sarcopside Fe3(PO4)2: theory against experiment

### Density
| source | value | notes |
|---|---|---|
| HSE06 | 3.9 g/cm³ | calculated |
| r²SCAN+U | 3.91 g/cm³ | calculated |
| measured | 3.94 g/cm³ | sarcopside, calculated from X-ray cell |

### Volume
| source | value | notes |
|---|---|---|
| HSE06 | 11.7 Å³/atom | calculated |
| PBE+U | 12.11 Å³/atom | calculated |
| r²SCAN+U | 11.68 Å³/atom | calculated |
| measured | 11.48 Å³/atom | 10 K, diffraction |
| measured | 11.52 Å³/atom | 60 K, diffraction |